Simulation summary

We ran GGA-PBEsol on Eu-site Ti in Eu1 Nb1 O4 (C2/c) (1/4 substitution) and found that its lattice constant a is 7.184 Å, its lattice constant b is 10.94 Å, its lattice constant c is 5.103 Å, its mean distance from the doped site to its 8 nearest neighbours is 2.133 Å and its change in volume per atom is -4.776 %.
When C2 N3 Ti4 V1 (R3m) is calculated with r2SCAN meta-GGA, the lattice constant a is 2.998 Å and the lattice constant c is 36.69 Å.
We ran GGA-PBEsol on a (100)-oriented slab of Mg3 Si2 (approximately 8 Å thick) and found that its lattice constant a is 5.239 Å, its lattice constant b is 13.57 Å, its mean distance to the nearest neighbour is 2.597 Å and its height between the outermost atoms is 7.208 Å.
When ordered In0.125Ga0.875P (Amm2) is calculated with r2SCAN meta-GGA, the lattice constant a is 7.796 Å, the lattice constant b is 7.790 Å and the lattice constant c is 11.01 Å.
We ran r2SCAN meta-GGA on In-site Mg (10-fold site) in Ag1 In3 (Pm-3m) (1/18 substitution) and found that its lattice constant a is 6.705 Å, its mean distance from the doped site to its 10 nearest neighbours is 3.143 Å and its change in volume per atom is -0.818 %.
When Mn substituting for Ti in L12 TiPd3 (Pm-3m) (1 in 8) is calculated with r2SCAN meta-GGA, the lattice constant a is 3.894 Å, the mean distance from the doped site to its 12 nearest neighbours is 2.778 Å and the change in volume per atom is 0.087 %.
We ran r2SCAN meta-GGA on alpha-PbO2 (Pbcn) and found that its lattice constant a is 5.045 Å, its lattice constant b is 5.949 Å, its lattice constant c is 5.479 Å, its density is 9.661 g/cm³, its mean distance to the nearest neighbour is 2.137 Å and its shortest distance between two atoms is 2.137 Å. In the lab, it shows a = 4.947, b = 5.951, c = 5.497 Å (diffraction, on the paper's own axes) and a density of 9.8 g/cm³ (α, columbite, X-ray density).
We ran HSE06 hybrid DFT on W-site Rh (6-fold site) in triclinic La2W2O9 (1/4 substitution) and found that its lattice constant a is 6.994 Å, its lattice constant b is 7.385 Å, its lattice constant c is 7.295 Å, its mean distance from the doped site to its 6 nearest neighbours is 1.924 Å and its change in volume per atom is -0.221 %.
When Cl6 In1 Li2 Rb1 (R-3) is calculated with HSE06 hybrid DFT, the lattice constant a is 6.457 Å and the lattice constant c is 23.55 Å.
We ran GGA-PBEsol on a (10-10)-oriented slab of Co3 Sn1 Ta2 (film thickness ~13 Å, plane indexed on the ordered lattice) and found that its lattice constant a is 4.967 Å, its lattice constant b is 7.760 Å, its mean distance to the nearest neighbour is 2.438 Å and its height between the outermost atoms is 11.67 Å.
When As-site Ge (6-fold site) in As3 Cu1 O8 (C2/m) (1/12 substitution) is calculated with r2SCAN meta-GGA, the lattice constant a is 8.033 Å, the lattice constant b is 5.294 Å, the lattice constant c is 7.107 Å, the mean distance from the doped site to its 6 nearest neighbours is 1.884 Å and the change in volume per atom is -5.041 %.
When Sc-site Nb in Heusler ScNi2In (with 25% niobium) is calculated with r2SCAN meta-GGA, the lattice constant a is 6.207 Å, the mean distance from the doped site to its 8 nearest neighbours is 2.599 Å and the change in volume per atom is -0.668 %.